SrCa2P2 (space group P-3m1) / r2SCAN / bulk elastic modulus: 44 GPa
CaTi2SnO6 (space group No. 11), nonmagnetic calculation / r2SCAN / bulk elastic modulus: 170 GPa
CsAlS2 (space group I4/mcm) / r2SCAN / bulk elastic modulus: 25 GPa
Ti3Ir3Al2 (space group No. 160) / r2SCAN / bulk elastic modulus: 208 GPa
Ta11Al4 (space group P2/m) / r2SCAN / bulk elastic modulus: 185 GPa
BaMg2Si2O7 (space group No. 15) / r2SCAN / bulk elastic modulus: 69 GPa
La2O (space group No. 123) / r2SCAN / bulk elastic modulus: 74 GPa
spinel zinc ferrite / r2SCAN+U / bulk elastic modulus: 184 GPa; vs experiment: bulk modulus = 174 GPa (powder, synchrotron X-ray diffraction in He or Ne)
MnGe2 (space group No. 140) / r2SCAN / bulk elastic modulus: 89 GPa
Ca2NiSi (space group No. 38) / r2SCAN / bulk elastic modulus: 50 GPa
gugiaite (Ca2BeSi2O7) / r2SCAN / bulk elastic modulus: 118 GPa
NiAs-type RhBi (space group P63/mmc) / r2SCAN / bulk elastic modulus: 128 GPa
BaCu2O2 (space group No. 141) / r2SCAN / bulk elastic modulus: 76 GPa
Ca2TiO4 (space group I4/mmm) / r2SCAN / bulk elastic modulus: 155 GPa
MnAu2 (space group No. 139) / r2SCAN / bulk elastic modulus: 130 GPa
TbCoSn2 (space group No. 11) / r2SCAN / bulk elastic modulus: 80 GPa
PoO2 (space group Fm-3m) / r2SCAN / bulk elastic modulus: 185 GPa
NaB3H8 (space group Pmn21) / r2SCAN+rVV10 / bulk elastic modulus: 19 GPa
Hf3Al4C6 (space group No. 166) / r2SCAN / bulk elastic modulus: 205 GPa
LaPt2 (space group Cmmm) / r2SCAN / bulk elastic modulus: 115 GPa
half-Heusler yttrium palladium bismuthide / r2SCAN / bulk elastic modulus: 87 GPa
AlB2-type TiB2 (space group P6/mmm) / r2SCAN / bulk elastic modulus: 261 GPa; vs experiment: bulk modulus = 260 GPa (powder, high-pressure X-ray diffraction)
CuMg2InSe4 (space group No. 8) / r2SCAN+rVV10 / bulk elastic modulus: 55 GPa
MgHgCd2Se4 (space group No. 121) / r2SCAN+rVV10 / bulk elastic modulus: 53 GPa